Computed values

Compound, Space group, Method, Volume per atom [A^3/atom], measured
A-site-ordered perovskite ErCu3Fe4O12, -, r2SCAN+U, 9.9, "volume 9.77 Å³/atom (300 K, diffraction)"
SrPd5P3, Cmcm, r2SCAN meta-GGA, 17.0, -